Calculated properties

With OFR2, we obtain for cubic perovskite BaMoO3 [Pm-3m] (+0.5% uniaxial strain along [001]) a calculated band gap of 0.00 eV.
Calculations on titanium aluminide [No. 51] with HSE06 yield a calculated band gap of 0.00 eV. In the lab, TiAl (P4/mmm) shows a band gap of 0 eV (metallic, no gap).
Calculations on CaCuPN [No. 129] with vdW-DF-cx yield a calculated band gap of 0.00 eV.
Calculations on LiTaN2 [I-42d] with MN12-L yield a calculated band gap of 2.45 eV.